Formula, Symmetry, System, Theory, Remark, Result, experiment
Ti4WRu3, P4/mmm, -, hybrid DFT (HSE06), doubtful: it includes the strain energy of another functional's geometry, formation energy per atom -0.7 eV atom⁻¹, -
tetragonal Pd6MgSc, "P4/mmm, No. 123", -, DFT (PBEsol), -, resistivity ρ at 300 K 15 micro-ohm cm, -
orthorhombic InSc2YN4, "Pmm2, No. 25", -1% biaxial strain in the (010) plane, optPBE-vdW, -, computed electronic band gap 0.8 eV, -
orthorhombic AgSrAsO4, "Cmcm, No. 63", -, hybrid DFT (HSE06), without LO-TO splitting, highest phonon wavenumber at q = 0 (without LO–TO splitting) 856 1/cm, -
tetragonal RuCrVTa, "P4mm, No. 99", -, optB88-vdW, -, formation energy per atom -0.2 eV atom⁻¹, -
rock-salt PbTe, Fm-3m, +0.75% uniaxial strain along [110], N12, doubtful, ⟨ε∞⟩ 27.41; long-wavelength refractive index n∞ averaged over polarisation directions 5.235, "unstrained PbTe (Fm-3m): refractive index = 5.7 (infrared); unstrained PbTe (cubic, Fm-3m): electronic permittivity = 33.4 (300 K)"
orthorhombic SnAg2Te3, "Cmc21, No. 36", -, PET-OMat-S (machine-learned potential), -, Voigt–Reuss–Hill shear modulus 10.72 GPa; Hill Young's modulus EH 29.25 GPa; νH 0.365; vL (polycrystal) 2.961 km s⁻¹; shear sound speed (polycrystalline) 1.365 km s⁻¹; Debye temperature (elastic) 140.6 K, -
orthorhombic SnGe3O8, "Cmmm, No. 65", -, DFT (r2SCAN), without LO-TO splitting, highest phonon wavenumber at q = 0 (without LO–TO splitting) 839 1/cm, -
orthorhombic Zn2Cd2BeSe5, "Imm2, No. 44", -, TPSS, -, computed lowest direct bandgap 1.303 eV, -
chalcopyrite cadmium germanium diphosphide, "I-42d, No. 122", -, DFT (r2SCAN), -, D_calc 4.563 g/cm^3; average nearest-neighbor distance ⟨dNN⟩ 2.393 Å; unit-cell parameter a 5.761 Å; length of lattice vector c 10.83 Å; avg. distance from Cd to its 4 NNs 2.566 Å, "density = 4.48 g/cm³ (chalcopyrite), a = 5.741, c = 10.775 Å"
cubic InPd3, "Pm-3m, No. 221", "+2% uniaxial strain along [001], other dimensions held", TPSS, -, electronic density of states near the Fermi level (within about 0.2 eV) 0.830 states/eV per atom; ⟨vF⟩ 3.469 10⁵ m/s; strain energy 3.315 meV atom⁻¹; uniaxial tensile stress (negative in compression) 3.654 GPa, -
cubic Pd3NiSi8, "Pm-3m, No. 221", -, DFT (PBEsol), -, ω_max(Γ) of the simulation cell 375.2 1/cm, -
orthorhombic scandium monosilicide, "Pnma, No. 62", -, DFT (r2SCAN), -, electron-phonon coupling strength λ 0.222; electronic MFP λe (T = 300 K) 9.549 nm, -
monoclinic In2ZnAu2Se4S, "Cm, No. 8", -, DFT (PBEsol), -, mean bond length between the Au site and its 4 nearest neighbours 2.561 Å, -
orthorhombic MoTa2CN2, "Ama2, No. 40", -, hybrid DFT (HSE06), -, electronic density of states near the Fermi level (within about 0.4 eV) 0.147 states/eV per atom, -
hexagonal Al3RhLa3Ge2, "P-62m, No. 189", -, PET-MAD-S 1.6 (machine-learned potential), -, C44 63.63 GPa; νH 0.253; vL (polycrystal) 4.437 km s⁻¹; shear sound speed (polycrystalline) 2.551 km s⁻¹; Debye temperature (elastic) 299.3 K, -